Simulation summary

formula	symmetry	system	theory	remark	result	measured
FeI2	-	sheet, +2% uniaxial strain along a shortest lattice vector	PBEsol	-	density of states within about 0.2 eV of the Fermi level 1.152 states/eV per atom; spin polarisation near the Fermi level -98.37 %; largest spin moment on one atom 3.364 μB; energy relative to the unstrained cell 1.953 meV/atom; uniaxial stress, positive in tension 0.677 N/m	-
ordered PdGe$_{0.5}$Si$_{0.5}$	No. 4	+1.6% biaxial strain in the (001) plane	PBEsol	-	density of states within about 0.2 eV of the Fermi level 0.319 states/eV per atom; energy relative to the unstrained cell 2.387 meV/atom; mean in-plane stress, positive in tension 1.665 GPa	-
hexagonal B$_{2}$Ta	-	-	PBEsol	-	density of states within about 0.2 eV of the Fermi level 0.320 states/eV per atom; mean Fermi velocity 8.924 10⁵ m/s; shear modulus (Hill average) 210.4 GPa; Young's modulus (Hill average) 517.7 GPa; elastic constant C11 620.5 GPa; elastic constant C12 159.8 GPa	shear modulus = 228 GPa (powder), Young's modulus = 551 GPa
SrMn$_{2}$BiO$_{6}$ (strontium manganese bismuth oxide)	No. 107	no spin	PBEsol	-	density of states within about 0.2 eV of the Fermi level 1.166 states/eV per atom; energy relative to the ferromagnetic start 1015 meV per Mn atom	-
NbPScSe$_{2}$	No. 160	on the lattice of ScNbPTe2	optB88-vdW	-	density of states within about 0.2 eV of the Fermi level 0.535 states/eV per atom	-
SnZnSe2	P4mm	-	MS2	-	density of states within about 0.2 eV of the Fermi level 0.246 states/eV per atom; mean Fermi velocity 5.138 10⁵ m/s	-
CoNiB2	Amm2	-	revPBE	-	density of states within about 0.2 eV of the Fermi level 0.512 states/eV per atom; mean Fermi velocity 3.381 10⁵ m/s	-
Pb$_{3}$Si$_{5}$ (lead silicide)	No. 38	+3.6% shear strain between [001] and [010]	AM05	-	density of states within about 0.2 eV of the Fermi level 0.287 states/eV per atom; energy relative to the unstrained cell 2.192 meV/atom; shear stress 0.736 GPa	-
CuFeI$_{4}$ (copper iron iodide)	No. 8	-3% biaxial strain in the (001) plane	LDA	-	density of states within about 0.2 eV of the Fermi level 1.122 states/eV per atom; spin polarisation near the Fermi level -34.32 %; largest spin moment on one atom 3.208 μB	-
ordered W$_{0.5}$Mo$_{0.5}$N	No. 156	-1% biaxial strain in the (0001) plane	PBE	-	density of states within about 0.2 eV of the Fermi level 0.352 states/eV per atom; energy relative to the unstrained cell 4.905 meV/atom; mean in-plane stress, positive in tension -7.620 GPa	-
Ba$_{2}$TaIrO$_{6}$ (barium tantalum iridium oxide)	No. 123	+4.5% biaxial strain in the (001) plane	r2SCAN	doubtful: the average over energy may be far from the value at the Fermi level itself, and can even change the other way	density of states within about 0.2 eV of the Fermi level 0.203 states/eV per atom	-
FeB-type SiZr	-	-	PBE	-	density of states within about 0.2 eV of the Fermi level 0.265 states/eV per atom	-
GaSi	No. 119	-	PW91	-	density of states within about 0.2 eV of the Fermi level 0.454 states/eV per atom; mean Fermi velocity 11.19 10⁵ m/s	-
intermetallic TiNbCo$_{4}$	No. 216	-	r2SCAN	-	density of states within about 0.2 eV of the Fermi level 1.084 states/eV per atom; spin polarisation near the Fermi level 30.17 %	-
MnAs (manganese arsenide)	No. 62	-1% biaxial strain in the (001) plane	LDA	-	density of states within about 0.2 eV of the Fermi level 0.556 states/eV per atom; spin polarisation near the Fermi level -24.53 %; largest spin moment on one atom 1.873 μB	unstrained MnAs (NiAs type, P63/mmc): ordered moment = 2.7 μB (powder, for Mn, 293 K, magnetic form factor extrapolated to zero scattering vector, neutron diffraction)
RuPtO4	Cmmm	-	vdW-DF	-	density of states within about 0.2 eV of the Fermi level 0.680 states/eV per atom	-
Pt4AgCuIn2	P4/mmm	-	PBEsol	-	density of states within about 0.2 eV of the Fermi level 0.239 states/eV per atom	-
ordered Hf$_{0.5}$Zr$_{0.25}$Ti$_{0.25}$N	No. 65	-	r2SCAN	-	density of states within about 0.2 eV of the Fermi level 0.340 states/eV per atom	-
intermetallic AgAl	No. 6	-	MS2	-	density of states within about 0.2 eV of the Fermi level 0.277 states/eV per atom	-
intermetallic MnFeCo$_{4}$Ni$_{2}$	No. 156	-	WC	-	density of states within about 0.2 eV of the Fermi level 1.122 states/eV per atom; spin polarisation near the Fermi level -30.01 %; largest spin moment on one atom 2.385 μB	-
Fe$_{2}$O$_{3}$S$_{3}$Y$_{2}$	No. 115	-	PBEsol	-	density of states within about 0.2 eV of the Fermi level 0.644 states/eV per atom; spin polarisation near the Fermi level -60.29 %; largest spin moment on one atom 1.741 μB	-
rock-salt YSe	Fm-3m	at 3 GPa	PW91	-	density of states within about 0.2 eV of the Fermi level 0.499 states/eV per atom; mean Fermi velocity 8.441 10⁵ m/s	-
rock-salt LaS	Fm-3m	-	PBEsol	-	density of states within about 0.2 eV of the Fermi level 0.541 states/eV per atom; mean Fermi velocity 7.306 10⁵ m/s	-
hexagonal diamond Sn	P63/mmc	-	optB88-vdW	doubtful	density of states within about 0.2 eV of the Fermi level 0.053 states/eV per atom	-